{"compound": "Hf3Sn3P5N3", "space_group": "No. 174", "method": "MACE-MPA-0 (machine-learned potential)", "average volume per atom [Å^3/atom]": 24}
{"compound": "wurtzite zinc telluride", "method": "PET-OMAD-S (machine-learned potential)", "bulk modulus B [GPa]": 48, "measured": "ZnTe (F-43m): bulk modulus = 51 GPa"}
{"compound": "HfGeSi2N4O2", "space_group": "No. 1", "system": "cell parameters taken from TiGeSi2N4O2", "method": "PBE", "remark": "doubtful", "average electron effective mass [m_0]": 1.05}
{"compound": "In9Co2K", "space_group": "No. 191", "method": "PBE", "DOS near EF (about ±0.4 eV) [states/eV per atom]": 0.376}
{"compound": "PdIrFe2", "space_group": "No. 123", "system": "-1.6% equibiaxial strain in (001)", "method": "revPBE", "magnetic moment per atom [μ_B/atom]": 0.0}
{"compound": "Ga2AsI", "space_group": "P3m1", "method": "rev-vdW-DF2", "remark": "doubtful: it includes the strain energy of another functional's geometry", "heat of formation [eV atom⁻¹]": -0.2}
{"compound": "AlAg", "space_group": "No. 6", "system": "-1.5% equibiaxial strain in (001)", "method": "PET-OMAD-S (machine-learned potential)", "average volume per atom [Å^3/atom]": 16, "measured": "unstrained AlAg (R-3m): volume = 17.18 Å³/atom (diffraction)"}
{"compound": "YSc2N3", "space_group": "P2/m", "method": "PBEsol", "average volume per atom [Å^3/atom]": 12}
{"compound": "MoSe2", "system": "sheet, -2% biaxial strain in its plane", "method": "LAK", "strain energy [meV per atom]": 11.98, "avg. in-plane σ2D (tension > 0) [N/m]": -2.955}
{"compound": "ordered Mg0.5Zn0.5Sc2O4", "space_group": "No. 216", "system": "+2.4% uniaxial deformation along [001]", "method": "r²SCAN", "average electron effective mass [m_0]": 0.61}
{"compound": "SnZrSrPbO6", "space_group": "No. 123", "system": "P = 2.5 GPa", "method": "SevenNet-0 (machine-learned potential)", "average volume per atom [Å^3/atom]": 14}
{"compound": "α-rhodium sesquioxide", "system": "+1.5% equibiaxial strain in (10-10)", "method": "HSE06@PBE", "calculated VBM–CBM gap [eV]": 1.9, "measured": "unstrained Rh2O3 (Rh2O3-I, corundum, R-3c): optical gap = 1.22 eV (indirect, weak transition near 830 nm, reflectance)"}
{"compound": "InAg3", "space_group": "No. 164", "method": "PBEsol", "average volume per atom [Å^3/atom]": 18, "measured": "InAg3 (Pm-3m): volume = 17.79 Å³/atom (diffraction)"}
{"compound": "RbCsSCl6", "space_group": "No. 129", "method": "WC", "average electron effective mass [m_0]": 0.59}
{"compound": "Si3CGe2", "space_group": "No. 156", "system": "+3% equibiaxial strain in (0001)", "method": "GFN1-xTB (tight binding)", "DOS near EF (about ±0.2 eV) [states/eV per atom]": 0.044, "strain energy [meV per atom]": 17.04, "mean in-plane stress σ∥ (positive = tensile) [GPa]": 5.184}
{"compound": "Zr2CN", "space_group": "No. 123", "system": "-3% uniaxial deformation along [001]", "method": "PBEsol", "lowest zone-center optical phonon frequency (negative if imaginary) [1/cm]": 224.5}
{"compound": "GaTe", "system": "sheet", "method": "PBE+D3", "conduction band minimum below the vacuum level [eV]": 3.4}
{"compound": "Pb2PtLi6", "space_group": "No. 189", "method": "PBE", "DOS near EF (about ±0.2 eV) [states/eV per atom]": 0.234}
{"compound": "NbS2 (niobium disulphide)", "system": "sheet", "method": "PBEsol", "lowest zone-center optical phonon frequency (negative if imaginary) [1/cm]": 216.3}
{"compound": "Na2OsS4", "space_group": "P-62m", "method": "SevenNet-l3i5 (machine-learned potential)", "heat of formation [eV atom⁻¹]": -0.4}
{"compound": "BiSbSeTe2", "space_group": "No. 11", "system": "+1.2% uniaxial deformation along [100]", "method": "PBE+D3(BJ)", "unit-cell edge length a [angstrom]": 7.445, "b-axis length [angstrom]": 4.231, "lattice constant c [angstrom]": 10.13, "calculated density [g/cc]": 7.147, "average nearest-neighbour interatomic distance [angstrom]": 2.995, "shortest Te nearest-neighbour distance [angstrom]": 2.958}
{"compound": "CuNi", "space_group": "No. 187", "method": "r²SCAN", "heat of formation [eV atom⁻¹]": 0.1}
{"compound": "IrRu", "space_group": "No. 221", "method": "MACE-MPA-0 (machine-learned potential)", "heat of formation [eV atom⁻¹]": 0.6}
{"compound": "VCr2O5", "space_group": "No. 63", "method": "r²SCAN", "calculated k-mesh bandgap (can be wider than the actual bandgap, values under 0.1 eV given as 0) [eV]": 0.52}
{"compound": "TiAl", "space_group": "P-6m2", "system": "-3% biaxial strain in the (0001) plane", "method": "MACE-MPA-0 (machine-learned potential)", "average volume per atom [Å^3/atom]": 16}
{"compound": "CdZnTe2", "space_group": "P3m1", "method": "GW (G0W0 from PBE)", "calculated min. direct gap [eV]": 1.615}
{"compound": "L12 Pt3Zn", "space_group": "Pm-3m", "system": "on the lattice of Pt3Ag", "method": "PBEsol", "bulk modulus B [GPa]": 189}
{"compound": "VHfO4", "space_group": "No. 4", "method": "PBE", "average volume per atom [Å^3/atom]": 11}
{"compound": "Li8S3O", "space_group": "No. 221", "system": "+1.5% equibiaxial strain in (001)", "method": "PBEsol+D3(BJ)", "average volume per atom [Å^3/atom]": 13}
{"compound": "PbTiS2Se2", "space_group": "No. 156", "system": "cell parameters taken from TiSnS2Se2", "method": "rev-vdW-DF2", "average nearest-neighbour interatomic distance [angstrom]": 2.602, "avg. NN distance at the Pb site (6 neighbors) [angstrom]": 2.724}
{"compound": "Ni3V13", "space_group": "No. 123", "method": "MACE-MPA-0 (machine-learned potential)", "average volume per atom [Å^3/atom]": 13}
{"compound": "ordered Ba0.5Ca0.5NbO3", "space_group": "No. 123", "system": "-4.5% equibiaxial strain in (001)", "method": "PBE", "remark": "doubtful", "DOS near EF (about ±0.2 eV) [states/eV per atom]": 0.239}